{"compound": "monoclinic Cs12Li5AuTa6O24", "space_group": "Cm, no. 8", "method": "r2SCANh", "volume [Å3/atom]": 21.0}
{"compound": "barylite-1O (BaBe2Si2O7)", "method": "r2SCAN meta-GGA", "volume [Å3/atom]": 11.2, "experiment": "volume 11.16 Å³/atom (293 K, diffraction)"}
{"compound": "rhombohedral LuAgZn2Te4", "space_group": "R3m, no. 160", "method": "r2SCAN+rVV10", "shear modulus G [GPa]": 20, "Young's modulus (Y) [GPa]": 54}
{"compound": "monoclinic ordered Ga0.25Al0.75N", "space_group": "Pm, no. 6", "method": "r2SCAN meta-GGA", "density [g/cc]": 4.03, "ΔE vs. competing phases [meV atom⁻¹]": 4, "crystal binding energy relative to isolated atoms [eV/atom]": 5.48}
{"compound": "Ti3Mo", "space_group": "Fm-3m", "method": "r2SCAN meta-GGA", "theoretical band gap [eV]": 0.00}
{"compound": "orthorhombic Co7ZnB4(311)", "space_group": "Amm2, no. 38", "method": "r2SCAN meta-GGA", "surface energy γ [J/m^2]": 2.37}
{"compound": "Rh2Te", "space_group": "I4/mmm", "system": "(213) surface", "method": "r2SCAN meta-GGA", "surface energy γ [J/m^2]": 1.08}
{"compound": "cubic Sc3CdC(210)", "space_group": "Pm-3m, no. 221", "method": "r2SCAN meta-GGA", "surface energy γ [J/m^2]": 1.68}
{"compound": "As2Te2S", "space_group": "R-3m", "method": "r2SCAN+rVV10", "density [g/cc]": 5.66, "ΔE vs. competing phases [meV atom⁻¹]": 31, "crystal binding energy relative to isolated atoms [eV/atom]": 2.88}
{"compound": "triclinic Ir4Ge3As2Se3", "space_group": "P1, no. 1", "method": "r2SCAN+rVV10", "bulk modulus [GPa]": 157}
{"compound": "tetragonal CaPd2As2", "space_group": "I4/mmm, no. 139", "method": "r2SCAN meta-GGA", "r²SCAN fraction of the positive part of CTE(300 K) compensated by modes with γ_i < 0 [%]": 0.00, "α_V/3 at 300 K (r2SCAN, full QHA) [10⁻⁶/K]": 19.6}
{"compound": "orthorhombic PbHf3O8", "space_group": "Pmmm, no. 47", "method": "HSE06 hybrid DFT", "theoretical E_g^dir [eV]": 2.90, "density [g/cc]": 9.36}
{"compound": "rhombohedral YFeO3", "space_group": "R3c, no. 161", "method": "r2SCANh", "maximum on-site magnetic moment [μB]": 3.90, "magnetisation μ_0M [T]": 0.00, "energy advantage of parallel spin alignment over the best alternative arrangement [meV per magnetic atom]": -216, "experiment": "YFeO3 (orthoferrite, Pnma): saturation magnetisation 0.0106 T (weak net moment of canted antiferromagnet)"}
{"compound": "LiUN2", "space_group": "I41/amd", "method": "r2SCAN meta-GGA", "volume [Å3/atom]": 13.3, "experiment": "volume 13.31 Å³/atom (diffraction)"}
{"compound": "monoclinic Cu2Ta4O11", "space_group": "C2/c, no. 15", "system": "temperature: 300", "method": "Boltzmann equation in PET-MAD, on a structure that the potential relaxed and DFT didn't", "directionally averaged lattice contribution to the thermal conductivity at 300 K (MLFF + BTE) [W/m-K]": 1.55, "lattice thermal conductivity (LTC) along the highest-LTC direction, MLFF-based BTE, 300 K [W/m-K]": 2.03, "lattice thermal conductivity along the least conductive direction at 300 K (BTE, machine-learned potential) [W/m-K]": 1.29, "lattice thermal conductivity anisotropy ratio κ_max/κ_min at 300 K (BTE, machine-learned potential)": 1.58, "MLIP-BTE average κ_lat at 300 K with no isotope scattering [W/m-K]": 1.55, "mean relative phonon linewidth at 300 K (BTE, machine-learning potential) [%]": 5.42}
{"compound": "orthorhombic LiRhTiO4", "space_group": "Imma, no. 74", "method": "TASK", "theoretical E_g,dir^TASK − E_g,fund^TASK [eV]": 0.08}
{"compound": "tetragonal CdP2", "space_group": "I4122, no. 98", "method": "G0W0 from r2SCAN, with spin-orbit coupling where it matters, averaged at 300 K, over all directions", "average effective mass of holes in one-shot GW [mₑ]": 0.57}
{"compound": "perovskite LaRhO3", "method": "r2SCAN meta-GGA", "theoretical E_g^dir [eV]": 0.83, "experiment": "band gap 1.6 eV"}
{"compound": "PdCu3Zn4", "space_group": "I4/mmm", "system": "(114) surface", "method": "r2SCAN meta-GGA", "work function Φ [eV]": 4.76}
{"compound": "rhombohedral Ru9Pd7As48", "space_group": "R-3, no. 148", "method": "r2SCAN meta-GGA", "α_V/3 at 300 K (r2SCAN, full QHA) [10⁻⁶/K]": 7.9, "r²SCAN fraction of the positive part of CTE(300 K) compensated by modes with γ_i < 0 [%]": 0.00}
{"compound": "trigonal Mg3Nb6O11", "space_group": "P-3m1, no. 164", "system": "temperature: 300, grain: 50", "method": "Boltzmann equation in PET-MAD, on a structure that the potential relaxed and DFT didn't", "average lattice thermal conductivity at 300 K for a grain size of 50 nm (BTE, machine-learning potential) [W/m-K]": 5.11}
{"compound": "hexagonal PtB(11-22)", "space_group": "P63/mmc, no. 194", "method": "r2SCAN meta-GGA", "remark": "perhaps lowered by a distortion", "surface energy γ [J/m^2]": 0.51}
{"compound": "tetragonal CuCdO2", "space_group": "P4/mmm, no. 123", "method": "r2SCAN+U", "density [g/cc]": 7.52, "ΔE vs. competing phases [meV atom⁻¹]": 127}
{"compound": "trigonal Ta2NiSe6(0001)", "space_group": "P-3m1, no. 164", "method": "r2SCAN+rVV10", "surface energy γ [J/m^2]": 0.19}
{"compound": "Sc2Hf2C2NCl2", "space_group": "P-3m1", "method": "r2SCAN meta-GGA", "ΔE_f [eV/atom]": -1.71}
{"compound": "orthorhombic LaPtGe2(150)", "space_group": "Immm, no. 71", "method": "r2SCAN meta-GGA", "surface energy γ [J/m^2]": 0.93}
{"compound": "K2SnNb3O9", "space_group": "P3m1", "method": "DFT (PBEsol)", "magnetic moment per atom [μ_B/atom]": 0.00}
{"compound": "monoclinic K3Ag2", "space_group": "C2/c, no. 15", "method": "r2SCAN meta-GGA", "ρ(300 K) [μΩ·cm]": 41.6}
{"compound": "tetragonal LaAg8Sn4", "space_group": "I4/mcm, no. 140", "method": "r2SCAN meta-GGA", "bulk modulus [GPa]": 81}
{"compound": "triclinic Na2ZnGa3F12", "space_group": "P-1, no. 2", "method": "r2SCAN meta-GGA", "density [g/cc]": 3.96, "ΔE vs. competing phases [meV atom⁻¹]": 123, "crystal binding energy relative to isolated atoms [eV/atom]": 3.99, "N(E_F) [per eV per atom]": 0.07}
{"compound": "monoclinic Ca3Sc2S5", "space_group": "C2/m, no. 12", "method": "r2SCAN meta-GGA", "principal plasma energy ratio ħω_p,mid/ħω_p,max": 0.81, "visible light transmittance of a film 200 nm thick [%]": 12, "555 nm reflectivity [%]": 7}
{"compound": "claudetite (As2O3)", "space_group": "P21/c", "method": "r2SCAN+rVV10", "shear modulus G [GPa]": 16, "Young's modulus (Y) [GPa]": 38, "experiment": "As2O3 (amorphous): shear modulus 4.5 GPa, Young's modulus 11.9 GPa"}